r²SCAN+D3(BJ) run on HP1-SiS₂ (remark: without LO-TO splitting) finished: highest zone-center phonon = 606 cm⁻¹; vs measured: SiS2 (bulk chain structure of edge-sharing tetrahedra, Ibam): highest zone-centre phonon 630 cm⁻¹ (Raman)
PET-MAD-S 1.6 (machine-learned potential) run on Ag2Zn2AlGaSe6 [P1] finished: formation energy = -0.70 eV per atom